Relaxed structures from a DFT study of P on Ti's site in BaTiO3 (R3m)

They can include metastable forms and reference structures, such as a clean host or a free molecule. Learned potentials proposed many of the starting structures, and made any amorphous part.

A periodic cell (Ba12O36PTi11, atomic moments summing to 0.8 μB), relaxed in r2SCAN:
60
Lattice="-5.6797 6.5584 -4.6628 2.8399 8.198 4.6628 5.6797 6.5584 -4.6628" pbc="T T T"
O -2.818 9.831 -6.91
O 2.824 9.832 -6.915
O 1.458 17.255 -6.924
O -1.252 12.287 -6.833
O 1.259 12.297 -6.834
P 0.003 12.616 -5.951
O 0.003 11.572 -4.778
Ba 0.004 16.261 -4.691
Ba 2.836 21.299 -4.656
Ba 0.007 6.532 -4.642
O -1.393 9.043 -4.561
O 1.394 9.045 -4.561
O 4.26 9.063 -4.621
Ba -2.855 11.466 -4.623
Ba 2.857 11.465 -4.636
O 4.29 13.958 -4.584
O 2.872 16.379 -4.584
O 1.398 18.832 -4.561
O -2.862 6.534 -4.541
O 2.864 6.502 -4.52
O 1.567 13.963 -4.464
Ti 5.691 9.738 -3.523
Ti 2.886 14.729 -3.547
Ti -0.013 9.654 -3.434
O 5.679 8.345 -2.408
Ba -0.008 13.133 -2.381
Ba 2.838 17.893 -2.351
Ba 0.001 3.258 -2.314
Ba 2.9 8.137 -2.29
Ba -2.897 8.154 -2.278
O -0.001 8.222 -2.293
O -1.419 10.693 -2.283
O 1.424 10.69 -2.286
O 4.225 10.692 -2.27
Ba 5.685 13.114 -2.312
O 1.421 5.748 -2.244
O -1.423 5.757 -2.25
O -2.865 13.098 -2.201
O 2.871 13.089 -2.199
O -1.406 15.612 -2.22
O 1.396 15.59 -2.209
O 4.306 15.584 -2.191
Ti 2.84 11.435 -1.268
Ti -2.844 11.471 -1.231
Ti -0.016 16.401 -1.232
Ti 5.693 16.422 -1.204
Ti 0.006 6.443 -1.137
O 1.42 2.509 0.038
O -0.002 4.984 0.025
Ba -0.007 9.821 0.012
O 1.392 7.409 0.075
O 2.805 9.852 0.074
O -1.391 12.311 0.098
O 1.392 12.312 0.072
O 4.285 12.27 0.089
O 4.106 7.424 0.197
Ti 2.793 8.213 1.107
Ti 5.632 13.031 1.063
Ti 0.051 13.073 1.051
O 1.376 9.044 2.456

A periodic cell (Ba12O36PTi11, charge +1), relaxed in r2SCAN:
60
Lattice="-5.6797 6.5584 -4.6628 2.8399 8.198 4.6628 5.6797 6.5584 -4.6628" pbc="T T T"
O 1.382 12.43 -6.979
O 0.083 14.649 -6.986
O 2.795 9.829 -6.852
O -2.814 9.853 -6.877
Ba -0.013 9.881 -6.919
O 1.387 17.2 -6.883
O -1.015 12.52 -6.529
P 0.292 13.283 -6.25
Ti 2.915 8.309 -5.743
O 0.962 13.68 -4.922
O -2.854 6.518 -4.588
Ba -0.017 6.529 -4.622
O -1.419 8.93 -4.561
O 4.251 9.026 -4.565
Ba -2.732 11.522 -4.62
Ba 2.791 11.509 -4.628
Ba -0.032 16.315 -4.621
O 2.857 6.481 -4.478
O 1.422 8.91 -4.535
O 4.132 13.921 -4.546
O 2.759 16.31 -4.534
O 1.378 18.846 -4.496
O 0.029 11.231 -4.43
Ti 5.768 9.911 -3.55
Ti 0.017 9.738 -3.521
Ti 2.991 14.841 -3.349
Ba -0.053 13.089 -2.411
Ba -0.014 3.283 -2.291
Ba 2.871 8.134 -2.254
Ba -2.745 8.229 -2.296
O 2.758 13.08 -2.275
Ba 5.666 13.105 -2.287
O 1.357 15.538 -2.282
O -1.401 5.725 -2.224
O 1.438 5.714 -2.192
O 0.006 8.113 -2.172
O -1.489 10.638 -2.171
O 1.434 10.588 -2.198
O 4.216 10.625 -2.224
O -2.904 13.053 -2.175
O -1.434 15.643 -2.176
O 4.222 15.562 -2.234
Ti 2.797 11.392 -1.252
Ti 0.015 6.536 -1.197
Ti -2.852 11.462 -1.175
Ti 0.002 16.385 -1.211
O 1.398 2.508 0.103
O -0.011 4.887 0.123
O 1.33 7.384 0.139
Ba -0.024 9.838 0.053
O 2.758 9.884 0.123
O -1.422 12.287 0.124
O 1.368 12.311 0.081
O 4.243 12.278 0.075
O 4.046 7.508 0.246
Ti 0.033 13.111 1.044
Ti 2.735 8.241 1.141
Ti 5.562 13.018 1.062
O 1.317 9.044 2.493
Ba 2.815 8.171 4.606

A periodic cell (Ba26O78PTi25, charge +1), relaxed in r2SCAN with forces of up to 0.16 eV/Å left:
130
Lattice="-2.8399 11.4772 -4.6628 -8.5196 -1.6396 -9.3255 -5.6797 6.5584 9.3255" pbc="T T T"
O -9.949 9.18 -11.653
O -9.913 4.131 -11.561
P -11.038 10.032 -10.924
O -10.366 10.425 -9.595
Ba -8.555 8.223 -9.318
O -8.496 3.238 -9.24
O -9.921 5.669 -9.222
O -7.196 10.676 -9.219
O -14.26 13.173 -9.203
O -11.325 7.977 -9.098
O -12.959 10.813 -9.094
Ti -8.442 1.707 -8.252
Ti -11.352 6.47 -8.204
Ti -8.343 11.587 -8.042
Ba -11.398 9.83 -7.078
O -8.401 -0.079 -6.996
Ba -8.514 4.912 -6.976
O -8.585 9.831 -6.959
Ba -5.666 9.839 -6.996
O -9.974 12.268 -6.955
O -9.937 2.422 -6.892
O -7.085 2.465 -6.909
O -11.347 4.843 -6.852
O -5.696 4.897 -6.885
O -9.913 7.349 -6.861
O -7.141 7.413 -6.902
O -12.775 12.367 -6.846
Ti -11.352 3.225 -5.892
Ti -5.674 3.305 -5.893
Ti -8.566 8.18 -5.927
Ti -11.354 13.119 -5.914
Ba -5.686 6.556 -4.651
Ba -8.528 1.612 -4.642
O -5.725 1.567 -4.555
O -9.893 4.113 -4.554
O -7.115 4.115 -4.565
Ba -11.365 6.554 -4.649
O -8.506 6.551 -4.566
O -12.748 9.047 -4.57
O -9.952 9.041 -4.58
O -7.094 9.052 -4.602
Ba -14.198 11.492 -4.641
O -11.347 11.468 -4.573
Ba -8.539 11.497 -4.629
O -9.893 13.942 -4.573
O -12.771 13.975 -4.566
O -4.248 4.12 -4.548
O -4.277 9.079 -4.503
O -5.654 11.46 -4.51
O -15.576 13.99 -4.548
Ti -8.513 4.925 -3.577
Ti -2.836 4.96 -3.567
Ti -5.786 9.8 -3.614
Ti -11.349 9.851 -3.598
Ti -14.134 14.782 -3.622
Ba -11.359 3.309 -2.33
Ba -5.678 3.328 -2.317
Ba -14.169 8.232 -2.344
Ba -8.523 8.206 -2.311
Ba -2.826 8.254 -2.287
Ba -11.342 13.116 -2.323
Ba -5.639 13.107 -2.27
O -4.263 0.822 -2.242
O -8.494 3.26 -2.232
O -2.844 3.252 -2.202
O -12.748 5.776 -2.236
O -9.945 5.769 -2.244
O -7.051 5.793 -2.229
O -4.272 5.781 -2.231
O -11.343 8.191 -2.247
O -5.64 8.254 -2.23
O -12.795 10.7 -2.237
O -9.87 10.683 -2.234
O -7.04 10.681 -2.223
O -14.211 13.14 -2.228
O -8.498 13.092 -2.233
O -12.76 15.605 -2.237
O -3.827 10.914 -1.882
Ti -11.334 6.581 -1.251
Ti -5.644 6.597 -1.228
Ti -14.207 11.526 -1.247
Ti -8.482 11.504 -1.218
Ti -2.735 1.722 -1.142
Ba -8.485 4.947 -0.008
Ba -2.836 4.927 0.016
Ba -11.325 9.867 -0.017
Ba -5.572 9.909 0.025
Ba -8.538 14.771 0.016
O -4.267 2.463 0.102
O -1.397 2.468 0.079
O -11.319 4.921 0.074
O -5.676 4.882 0.095
O -4.263 7.325 0.099
O -12.78 7.417 0.079
O -9.885 7.425 0.091
O -7.095 7.424 0.095
O -8.492 9.839 0.1
O -12.764 12.328 0.1
O -9.982 12.326 0.101
O -7.154 12.337 0.109
O -11.373 14.748 0.1
Ti -5.661 3.28 1.089
Ti -8.459 8.241 1.079
Ti -11.377 13.137 1.08
Ti -5.753 13.166 1.141
Ba -11.226 6.637 2.323
Ba -5.676 6.554 2.344
O -7.127 4.113 2.436
O -4.232 4.094 2.425
O -8.5 6.54 2.44
O -7.089 9.043 2.431
O -9.964 9.062 2.447
Ba -8.535 11.495 2.351
O -8.538 16.395 2.436
O -4.308 9.011 2.466
O -5.718 11.466 2.47
O -9.94 13.978 2.46
O -7.164 13.986 2.491
Ti -8.511 4.921 3.414
Ti -5.679 9.845 3.426
Ti -8.543 14.783 3.445
Ba -8.498 8.23 4.676
O -7.102 5.768 4.77
O -4.308 5.777 4.764
O -5.703 8.193 4.78
O -7.138 10.687 4.786
O -8.534 13.119 4.784
Ti -5.68 6.568 5.74
O -7.149 7.411 7.11
Ba -5.664 6.563 9.244

A periodic cell (Ba26O78PTi25, charge -1), relaxed in r2SCAN with forces of up to 0.11 eV/Å left:
130
Lattice="-2.8399 11.4772 -4.6628 -8.5196 -1.6396 -9.3255 -5.6797 6.5584 9.3255" pbc="T T T"
Ba -11.346 9.819 -13.961
O -9.909 4.075 -11.579
O -10.093 8.864 -11.532
P -11.371 9.323 -10.605
O -11.378 8.141 -9.431
O -8.514 3.361 -9.291
Ba -8.511 8.172 -9.293
O -9.987 5.742 -9.224
O -7.023 10.666 -9.208
O -12.997 10.685 -9.051
O -9.722 10.678 -9.047
Ti -8.502 1.586 -8.254
Ti -11.371 6.401 -8.165
Ti -8.425 11.496 -8.189
O -8.531 0.233 -7.114
Ba -11.357 9.834 -7.063
Ba -8.509 4.888 -6.984
Ba -5.661 9.817 -6.971
O -10 2.525 -6.918
O -7.062 2.503 -6.929
O -11.382 4.931 -6.92
O -5.671 4.884 -6.891
O -12.794 7.409 -6.938
O -9.935 7.404 -6.932
O -7.131 7.361 -6.883
O -12.773 12.323 -6.864
O -9.942 12.322 -6.863
O -8.457 9.789 -6.826
Ti -11.363 3.196 -5.858
Ti -5.686 3.236 -5.903
Ti -8.53 8.179 -5.902
Ti -11.351 13.092 -5.913
Ba -8.512 1.464 -4.706
Ba -11.356 6.543 -4.652
Ba -5.694 6.508 -4.656
O -5.644 1.635 -4.569
O -9.928 4.081 -4.57
O -7.133 4.069 -4.564
O -4.237 4.087 -4.569
O -8.536 6.492 -4.56
O -12.742 9.012 -4.577
O -9.946 9.007 -4.572
O -4.281 8.975 -4.563
Ba -14.198 11.444 -4.641
O -11.345 11.43 -4.578
Ba -8.497 11.463 -4.632
O -15.607 13.905 -4.568
O -7.063 8.986 -4.534
O -5.634 11.409 -4.508
O -12.804 13.926 -4.546
O -9.915 13.934 -4.544
Ti -8.532 4.859 -3.575
Ti -2.839 4.861 -3.579
Ti -11.345 9.822 -3.592
Ti -5.681 9.771 -3.564
Ti -14.198 14.663 -3.557
O -2.854 3.235 -2.254
Ba -11.364 3.271 -2.305
Ba -5.682 3.257 -2.315
Ba -2.835 8.022 -2.347
O -11.334 8.146 -2.259
Ba -14.182 8.182 -2.337
Ba -8.525 8.163 -2.316
O -12.777 10.654 -2.259
Ba -11.359 13.092 -2.312
Ba -5.587 13.053 -2.284
O -4.203 0.819 -2.168
O -8.525 3.24 -2.23
O -12.754 5.729 -2.228
O -9.967 5.715 -2.218
O -7.087 5.714 -2.224
O -4.302 5.703 -2.219
O -5.692 8.128 -2.218
O -4.131 10.492 -2.21
O -9.896 10.65 -2.239
O -7.082 10.652 -2.206
O -14.191 13.082 -2.242
O -8.507 13.073 -2.226
O -12.797 15.577 -2.204
Ti -2.793 1.65 -1.224
Ti -5.704 6.514 -1.229
Ti -11.369 6.551 -1.234
Ti -14.178 11.395 -1.217
Ti -8.501 11.469 -1.226
O -1.425 2.503 0.011
Ba -8.542 4.888 0.025
Ba -2.839 4.873 0.007
O -12.77 7.419 0.009
Ba -11.352 9.823 -0.001
Ba -5.707 9.81 0.039
Ba -8.552 14.748 0.01
O -4.27 2.453 0.133
O -5.686 4.868 0.114
O -9.933 7.356 0.109
O -7.138 7.353 0.107
O -4.251 7.356 0.112
O -8.528 9.775 0.106
O -12.755 12.311 0.098
O -9.982 12.289 0.093
O -7.172 12.307 0.115
O -11.363 14.717 0.111
O -5.718 14.768 0.081
O -11.395 4.854 0.151
Ti -5.675 3.248 1.104
Ti -8.549 8.158 1.102
Ti -11.362 13.091 1.101
Ti -5.771 13.126 1.143
Ba -8.551 11.448 2.349
O -7.14 4.089 2.445
O -4.243 4.106 2.444
Ba -11.454 6.492 2.378
O -8.536 6.512 2.429
Ba -5.705 6.523 2.352
O -9.964 8.996 2.424
O -7.074 9 2.435
O -9.928 13.933 2.43
O -8.525 16.36 2.442
O -5.745 11.438 2.486
O -7.155 13.944 2.47
Ti -8.554 4.905 3.44
Ti -5.682 9.822 3.419
Ti -8.542 14.747 3.442
Ba -8.502 8.176 4.665
O -7.054 5.742 4.765
O -4.279 5.755 4.765
O -5.664 8.161 4.759
O -7.123 10.624 4.77
O -8.532 13.039 4.753
Ti -5.671 6.544 5.758
O -7.108 7.376 7.098

A periodic cell (Ba12O36PTi11, charge +1), relaxed in r2SCAN with forces of up to 0.16 eV/Å left:
60
Lattice="-5.6797 6.5584 -4.6628 2.8399 8.198 4.6628 5.6797 6.5584 -4.6628" pbc="T T T"
O -1.276 12.276 -6.977
O 1.292 12.283 -6.98
O -2.842 9.871 -6.866
O 2.854 9.874 -6.871
O 1.412 17.192 -6.89
O 0.006 14.308 -6.535
P 0.007 12.793 -6.249
Ti 2.851 8.233 -5.826
O 0.008 11.998 -4.927
Ba 0.008 6.549 -4.63
Ba -2.778 11.537 -4.629
Ba 2.793 11.534 -4.646
O 4.32 13.983 -4.557
Ba 0.013 16.297 -4.624
O 2.908 16.44 -4.568
O 1.384 18.842 -4.563
O -2.83 6.581 -4.541
O 2.837 6.555 -4.522
O -4.3 9.059 -4.489
O -1.368 9.13 -4.534
O 1.38 9.135 -4.527
O 4.306 9.056 -4.475
O 1.624 14.044 -4.414
Ti 5.695 9.984 -3.594
Ti 2.932 14.78 -3.523
Ti -0.005 9.669 -3.369
Ba -0.002 13.179 -2.396
Ba -0.001 3.298 -2.312
Ba -2.888 8.188 -2.261
Ba 2.897 8.174 -2.261
O -1.406 10.723 -2.284
O 1.418 10.731 -2.28
Ba 5.688 13.154 -2.264
Ba 2.851 17.942 -2.311
O -1.404 5.799 -2.209
O 1.404 5.79 -2.195
O 0.004 8.225 -2.247
O 4.27 10.635 -2.218
O -2.899 13.089 -2.188
O 2.912 13.091 -2.183
O 1.403 15.646 -2.171
O 4.316 15.638 -2.151
O -1.402 15.66 -2.189
Ti 0.008 6.543 -1.169
Ti -2.834 11.477 -1.208
Ti 2.85 11.46 -1.236
Ti -0.001 16.405 -1.193
O 0.003 4.953 0.083
O 1.365 7.426 0.103
Ba 0 9.882 0.061
O 2.78 9.901 0.091
O -1.379 12.337 0.069
O 4.289 12.299 0.118
O 1.401 12.353 0.083
O 4.064 7.493 0.241
Ti 2.765 8.258 1.119
Ti 5.666 13.045 1.083
Ti 0.029 13.098 1.052
O 1.375 9.093 2.492
Ba 2.844 8.228 4.604

A periodic cell (Ba12O36PTi11, charge +1), relaxed in HSE06 with forces of up to 0.13 eV/Å left:
60
Lattice="-5.6797 6.5584 -4.6628 2.8399 8.198 4.6628 5.6797 6.5584 -4.6628" pbc="T T T"
O 1.391 12.438 -6.978
O 0.091 14.649 -6.992
O -2.807 9.846 -6.856
Ba -0.011 9.889 -6.936
O 1.38 17.198 -6.869
O 2.792 9.811 -6.828
O -1.006 12.523 -6.512
P 0.3 13.287 -6.254
Ti 2.927 8.324 -5.771
O 0.953 13.68 -4.922
O -2.848 6.511 -4.581
O 4.251 9.027 -4.569
Ba -2.713 11.521 -4.616
Ba 2.798 11.519 -4.641
Ba -0.038 16.312 -4.639
O 2.859 6.455 -4.453
O -1.397 8.918 -4.547
O 1.429 8.893 -4.529
O 4.11 13.929 -4.516
O 2.754 16.294 -4.504
O 1.372 18.842 -4.479
O 0.036 11.204 -4.406
Ti 0.036 9.711 -3.556
Ti 5.77 9.906 -3.589
Ti 3.014 14.858 -3.358
Ba -0.065 13.082 -2.433
Ba -0.014 3.284 -2.304
Ba 2.88 8.141 -2.272
Ba -2.732 8.233 -2.304
O 2.747 13.067 -2.266
Ba 5.664 13.097 -2.302
O 1.343 15.541 -2.273
O -1.374 5.735 -2.205
O 1.435 5.716 -2.171
O 0.009 8.105 -2.158
O 1.442 10.589 -2.188
O 4.193 10.632 -2.207
O 4.218 15.558 -2.233
O -1.42 15.666 -2.155
O -1.515 10.642 -2.149
O -2.916 13.038 -2.15
Ti 2.792 11.401 -1.286
Ti 0.012 16.389 -1.253
Ti 0.03 6.528 -1.231
Ti -2.872 11.458 -1.216
Ba -0.028 9.852 0.026
Ba 2.818 14.715 0.02
O 1.394 2.532 0.115
O -0.01 4.883 0.135
O 2.743 9.882 0.136
O -1.415 12.295 0.142
O 1.355 12.315 0.102
O 4.249 12.28 0.088
O 1.329 7.396 0.153
O 4.022 7.518 0.278
Ti 5.571 13.009 1.035
Ti 0.02 13.126 1.005
Ti 2.712 8.262 1.108
O 1.312 9.043 2.511
Ba 2.821 8.178 4.595

A periodic cell (Ba12O36PTi11, charge -1), relaxed in HSE06 with forces of up to 0.19 eV/Å left:
60
Lattice="-5.6797 6.5584 -4.6628 2.8399 8.198 4.6628 5.6797 6.5584 -4.6628" pbc="T T T"
Ba -0.008 13.1 -9.312
O -2.834 9.806 -6.895
O 2.834 9.797 -6.908
O -1.266 12.135 -6.885
O 1.278 12.152 -6.882
P 0.001 12.606 -5.945
O 0.007 11.416 -4.789
Ba 0.008 16.213 -4.725
O 4.253 9.095 -4.64
Ba -2.842 11.483 -4.645
Ba 2.845 11.481 -4.65
O 4.303 13.989 -4.566
O 2.88 16.371 -4.582
O 1.385 18.796 -4.575
O -2.891 6.521 -4.511
O 2.891 6.469 -4.486
O -1.393 9.008 -4.529
O 1.408 9.008 -4.531
O 1.635 13.967 -4.367
Ti 5.692 9.771 -3.593
Ti -0.014 9.647 -3.499
Ti 2.937 14.757 -3.547
O 5.675 8.448 -2.478
Ba -0.003 13.134 -2.416
Ba 2.834 17.896 -2.361
Ba -2.922 8.146 -2.29
Ba 2.925 8.122 -2.302
O 0.001 8.248 -2.288
O -4.206 10.711 -2.273
O -1.433 10.711 -2.29
O 1.444 10.719 -2.277
O 4.213 10.715 -2.259
Ba 5.682 13.115 -2.314
O -1.413 5.789 -2.222
O 1.4 5.778 -2.211
O -2.888 13.092 -2.16
O 2.899 13.093 -2.155
O -1.412 15.628 -2.188
O 1.379 15.603 -2.171
O 4.314 15.586 -2.154
Ti -2.847 11.472 -1.276
Ti 2.847 11.451 -1.285
Ti -0.029 16.41 -1.265
Ti 0 6.461 -1.161
Ti 5.7 16.446 -1.234
O 1.422 2.545 0.024
O -0.005 5.03 0.026
Ba -0.005 9.849 -0.035
Ba 2.851 14.712 0.027
O 1.379 7.446 0.094
O 2.797 9.863 0.087
O -1.38 12.299 0.078
O 1.374 12.331 0.105
O 4.304 12.271 0.125
O 4.044 7.444 0.294
Ti 5.692 13.016 1.049
Ti -0.007 13.083 1.033
Ti 2.744 8.252 1.103
Ba 2.842 11.481 2.324
O 1.375 9.044 2.491

A periodic cell (Ba12O36PTi11, net moment 1 μB), relaxed in HSE06 with forces of up to 0.15 eV/Å left:
60
Lattice="-5.6797 6.5584 -4.6628 2.8399 8.198 4.6628 5.6797 6.5584 -4.6628" pbc="T T T"
O 1.267 12.248 -7.005
O -1.289 12.252 -6.983
O -2.846 9.844 -6.855
O 2.832 9.794 -6.878
O 1.416 17.163 -6.884
O 0 14.275 -6.532
P -0.004 12.76 -6.263
O 0.002 11.988 -4.932
Ba 2.801 11.515 -4.692
O -2.856 6.558 -4.587
Ba -2.794 11.532 -4.641
O 4.312 13.96 -4.575
Ba 0.024 16.29 -4.642
O 2.922 16.391 -4.568
O 1.366 18.812 -4.566
O 2.833 6.496 -4.522
O -4.315 9.031 -4.48
O 4.294 9.021 -4.474
O -1.381 9.126 -4.549
O 1.37 9.125 -4.544
O 1.643 14.025 -4.4
Ti 5.704 9.959 -3.61
Ti 2.95 14.761 -3.56
Ti -0.016 9.643 -3.403
Ba 0 13.183 -2.417
Ba 2.846 17.921 -2.354
Ba 0 3.309 -2.336
O -1.549 5.712 -2.334
Ba 2.885 8.15 -2.3
Ba -2.884 8.18 -2.291
O -0.011 8.254 -2.311
O -1.413 10.724 -2.306
O 1.435 10.73 -2.303
Ba 5.706 13.126 -2.289
O 1.419 5.754 -2.237
O 4.256 10.608 -2.215
O -2.903 13.061 -2.184
O 2.931 13.062 -2.189
O 1.393 15.643 -2.172
O 4.32 15.606 -2.151
O -1.403 15.672 -2.188
Ti 2.849 11.436 -1.287
Ti 0.031 6.537 -1.166
Ti -2.796 11.502 -1.211
Ti 0 16.419 -1.247
Ti 5.695 16.442 -1.214
Ba -0.003 9.893 0.017
O -1.417 12.292 0.04
O 1.381 12.342 0.048
Ba 2.858 14.735 0.003
O -0.008 4.887 0.089
O 1.397 7.456 0.123
O 2.767 9.906 0.078
O 4.289 12.282 0.108
O 4.054 7.503 0.257
Ti 5.644 13.051 1.041
Ti 0.09 13.155 1.032
Ti 2.752 8.269 1.084
O 1.377 9.078 2.497
Ba 2.845 8.204 4.578

A periodic cell (Ba12O36PTi11, net moment 1 μB), relaxed in HSE06:
60
Lattice="-5.6797 6.5584 -4.6628 2.8399 8.198 4.6628 5.6797 6.5584 -4.6628" pbc="T T T"
O -2.823 9.825 -6.89
O 2.826 9.815 -6.897
O 1.475 17.267 -6.913
O -1.251 12.285 -6.824
O 1.261 12.293 -6.823
P 0.004 12.601 -5.946
O 0.003 11.568 -4.77
Ba 0.009 16.255 -4.717
O 4.265 9.067 -4.617
Ba -2.86 11.463 -4.627
Ba 2.862 11.458 -4.643
O 4.283 13.969 -4.571
O 2.876 16.368 -4.568
O -2.864 6.515 -4.516
O 2.866 6.478 -4.499
O 1.387 9.047 -4.537
O -1.381 9.052 -4.534
O 1.388 18.831 -4.542
O 1.582 13.975 -4.443
Ti 5.683 9.719 -3.559
Ti 2.901 14.732 -3.575
Ti -0.007 9.62 -3.449
O 5.68 8.381 -2.42
Ba -0.007 13.142 -2.395
Ba 2.836 17.88 -2.363
Ba 2.904 8.13 -2.312
Ba -2.901 8.156 -2.302
O -0.001 8.23 -2.288
O -1.426 10.708 -2.267
O 1.432 10.703 -2.278
O 4.209 10.701 -2.265
Ba 5.686 13.11 -2.328
O -1.412 5.762 -2.227
O 1.401 5.756 -2.221
O -2.866 13.09 -2.178
O 2.875 13.082 -2.188
O -1.395 15.626 -2.2
O 1.38 15.606 -2.181
O 4.313 15.592 -2.169
Ti 2.838 11.438 -1.304
Ti -2.839 11.467 -1.274
Ti -0.022 16.409 -1.264
Ti -0.001 6.414 -1.162
Ti 5.699 16.425 -1.244
O 1.414 2.521 0.047
O -0.003 4.998 0.029
Ba -0.01 9.828 -0.01
Ba -2.843 14.731 -0.007
Ba 2.847 14.723 0.004
O 1.397 7.422 0.091
O 2.801 9.843 0.082
O -1.381 12.313 0.12
O 1.387 12.318 0.088
O 4.292 12.273 0.101
O 4.093 7.44 0.219
Ti 5.641 13.017 1.03
Ti 0.045 13.068 1.019
Ti 2.777 8.22 1.073
Ba 2.842 11.449 2.334
O 1.37 9.049 2.472

A periodic cell (Ba12O36PTi11, charge +1), relaxed in DD-RSH-CAM with forces of up to 0.22 eV/Å left:
60
Lattice="-5.6797 6.5584 -4.6628 2.8399 8.198 4.6628 5.6797 6.5584 -4.6628" pbc="T T T"
O 1.399 12.449 -6.994
O 0.103 14.646 -7.01
O -2.801 9.842 -6.86
Ba -0.011 9.891 -6.932
O 1.376 17.2 -6.869
O 2.799 9.805 -6.817
O -0.986 12.528 -6.509
P 0.31 13.292 -6.28
Ti 2.928 8.328 -5.769
O 0.932 13.669 -4.951
O -2.842 6.51 -4.583
O 4.262 9.028 -4.572
Ba -2.703 11.526 -4.629
Ba 2.8 11.53 -4.638
Ba -0.045 16.295 -4.634
O -1.388 8.915 -4.541
O 1.445 8.887 -4.528
O 4.099 13.941 -4.501
O 2.754 16.296 -4.494
O 1.355 18.827 -4.479
O 2.861 6.43 -4.44
O 0.037 11.184 -4.394
Ti 0.054 9.693 -3.558
Ti 5.781 9.911 -3.594
Ti 3.016 14.87 -3.345
Ba -0.07 13.084 -2.444
Ba -0.01 3.291 -2.31
Ba 2.887 8.127 -2.272
Ba -2.726 8.235 -2.303
O 2.75 13.064 -2.255
Ba 5.664 13.104 -2.306
O 1.348 15.542 -2.265
O -1.367 5.745 -2.198
O 1.428 5.713 -2.171
O 0.012 8.104 -2.161
O 1.444 10.585 -2.188
O 4.186 10.635 -2.206
O 4.223 15.564 -2.226
O -1.537 10.651 -2.14
O -2.927 13.026 -2.145
O -1.409 15.675 -2.148
Ti 2.789 11.396 -1.285
Ti 0.018 16.39 -1.251
Ti 0.042 6.526 -1.233
Ti -2.887 11.462 -1.209
Ba -0.036 9.86 0.019
Ba 2.824 14.714 0.028
O 1.393 2.541 0.112
O -0.01 4.886 0.135
O 1.319 7.403 0.15
O 2.732 9.88 0.134
O 1.35 12.32 0.103
O 4.242 12.268 0.083
O -1.41 12.309 0.152
O 4.001 7.524 0.295
Ti 5.557 12.991 1.029
Ti 0.02 13.132 0.997
Ti 2.689 8.27 1.102
O 1.317 9.051 2.511
Ba 2.815 8.17 4.584

A periodic cell (Ba12O36PTi11, net moment 1 μB), relaxed in DD-RSH-CAM with forces of up to 0.12 eV/Å left:
60
Lattice="-5.6797 6.5584 -4.6628 2.8399 8.198 4.6628 5.6797 6.5584 -4.6628" pbc="T T T"
O -2.824 9.828 -6.89
O 2.827 9.81 -6.898
O 1.485 17.27 -6.912
O -1.242 12.275 -6.82
O 1.254 12.283 -6.82
P 0.005 12.574 -5.956
O 0.004 11.567 -4.778
Ba 0.01 16.24 -4.727
O 4.264 9.07 -4.627
Ba 2.865 11.461 -4.643
O 4.286 13.969 -4.568
O 2.884 16.364 -4.564
O -2.867 6.507 -4.508
O 2.868 6.461 -4.49
O 1.384 9.046 -4.531
O -1.375 9.056 -4.524
O 1.383 18.825 -4.54
O 1.602 13.985 -4.427
Ti 5.682 9.731 -3.578
Ti 2.916 14.733 -3.572
Ti -0.004 9.613 -3.443
O 5.679 8.405 -2.444
Ba -0.008 13.152 -2.403
Ba 2.833 17.871 -2.366
Ba 2.913 8.124 -2.315
Ba -2.91 8.155 -2.304
O 0 8.228 -2.287
O -1.427 10.708 -2.265
O 1.434 10.702 -2.279
O 4.199 10.702 -2.269
Ba 5.688 13.107 -2.327
O -1.407 5.762 -2.225
O 1.392 5.756 -2.216
O -2.868 13.084 -2.169
O 2.878 13.077 -2.186
O -1.392 15.636 -2.192
O 1.372 15.615 -2.169
O 4.319 15.596 -2.164
Ti 2.836 11.437 -1.307
Ti -2.837 11.465 -1.275
Ti -0.027 16.419 -1.265
Ti -0.001 6.419 -1.164
Ti 5.702 16.433 -1.246
O 1.412 2.528 0.04
Ba 2.817 4.91 0.039
O -0.004 5.002 0.026
Ba -0.011 9.832 -0.015
Ba -2.843 14.73 -0.009
Ba 2.848 14.723 0.001
O 1.394 7.426 0.094
O 2.793 9.842 0.081
O -1.375 12.313 0.123
O 1.387 12.319 0.086
O 4.292 12.268 0.099
O 4.072 7.453 0.235
Ti 5.638 13.003 1.024
Ti 0.049 13.064 1.013
Ti 2.763 8.23 1.075
Ba 2.843 11.452 2.329
O 1.365 9.053 2.475

A periodic cell (Ba12O36PTi11, charge -1), relaxed in DD-RSH-CAM with forces of up to 0.11 eV/Å left:
60
Lattice="-5.6797 6.5584 -4.6628 2.8399 8.198 4.6628 5.6797 6.5584 -4.6628" pbc="T T T"
Ba -0.008 13.104 -9.311
O -2.832 9.806 -6.897
O 2.832 9.791 -6.91
O -1.259 12.116 -6.887
O 1.274 12.133 -6.883
P 0.002 12.574 -5.961
O 0.008 11.408 -4.805
O 4.253 9.099 -4.652
Ba 0.01 16.191 -4.744
Ba 0.011 6.515 -4.633
Ba 2.845 11.482 -4.645
O 4.309 13.989 -4.558
O 2.889 16.368 -4.58
O 1.382 18.787 -4.572
O -2.899 6.512 -4.502
O 2.898 6.45 -4.474
O -1.387 9.014 -4.524
O 1.405 9.005 -4.531
O 1.652 13.977 -4.355
Ti 5.691 9.775 -3.602
Ti -0.012 9.643 -3.498
Ti 2.951 14.76 -3.547
O 5.675 8.46 -2.492
Ba -0.006 13.141 -2.43
Ba 2.834 17.874 -2.37
Ba -2.931 8.149 -2.292
Ba 2.935 8.119 -2.304
O 0.001 8.253 -2.289
O -4.197 10.714 -2.271
O -1.434 10.714 -2.287
O 1.446 10.723 -2.274
O 4.203 10.72 -2.258
Ba 5.69 13.109 -2.309
O -1.41 5.794 -2.212
O 1.392 5.784 -2.2
O -1.411 15.641 -2.183
O 1.365 15.609 -2.16
O 4.322 15.585 -2.153
O -2.891 13.089 -2.149
O 2.904 13.091 -2.149
Ti 2.845 11.45 -1.287
Ti -2.844 11.472 -1.277
Ti -0.035 16.418 -1.262
Ti -0.001 6.465 -1.157
Ti 5.702 16.454 -1.237
O 1.42 2.556 0.017
Ba 2.836 4.934 0.025
O -0.007 5.03 0.029
Ba -0.009 9.853 -0.046
O 1.373 7.454 0.1
O 2.787 9.867 0.089
O -1.374 12.3 0.079
O 1.367 12.336 0.106
O 4.308 12.268 0.124
O 4.029 7.459 0.303
Ti 5.693 13 1.044
Ti -0.008 13.08 1.028
Ti 2.733 8.26 1.102
Ba 2.843 11.494 2.317
O 1.373 9.05 2.489
